First-principles data

Calculations on the (001) facet of AuIn2Sb2 (gold indium antimonide) [P2/c, monoclinic] (5.7 Å slab) with PET-OMAD-S (machine-learned potential) yield an E_surf of 0.4 J/m^2.

Calculations on L12 PdCu3(111) surface (4.3 Å slab) with PW91 yield a DOS near EF (about ±0.2 eV) of 0.441 states/eV per atom.

With SevenNet-0 (machine-learned potential), we obtain for the (100) facet of Ru-Cu-Al compound RuCuAl4 [P4/nmm, tetragonal] (6.2 Å slab) an E_surf of 1.1 J/m^2.

With HSE, we obtain for the (11-20) surface of HgCdSTe [P3m1] (4.4 Å film) a conduction band minimum below the vacuum level of 3.5 eV.

Calculations on the (0001) surface of Mg3Sn [P63/mmc] (7.7 Å film) with LDA yield an average nearest-neighbor distance of 3.093 Å, a distance between the top and bottom atomic planes of the slab of 5.174 Å and a shortest nearest-neighbor distance of 3.088 Å.

Measurements on bulk SrTe (Fm-3m) find a smallest direct gap of 3.6 eV (optical spectroscopy). With PW91, we obtain for rock-salt SrTe(110) surface (7.1 Å slab) a calculated minimum direct band gap of 0.992 eV.

With SCAN, we obtain for ZrHf2TiO8 (zirconium hafnium titanium oxide) [P-1, triclinic] (remark: doubtful: it includes the strain energy of another functional's geometry) an energy of mixing ΔE_mix (reference states: ZrTi3O8 and ZrHf3O8, both in space group C2/m) of 11.84 meV/atom.

Calculations on the (11-20) surface of MgZn3S2Se2 [P3m1] (6.0 Å film) with PBEsol+D3 yield an IP of 5.9 eV.